Simulation summary

crystal  case  method  volume [Å3/atom]  observed
Ru  at 4 GPa  PET-OMAD-S (machine-learned potential)  13.2  Ru (P63/mmc) at ambient pressure: volume = 13.55 Å³/atom (diffraction)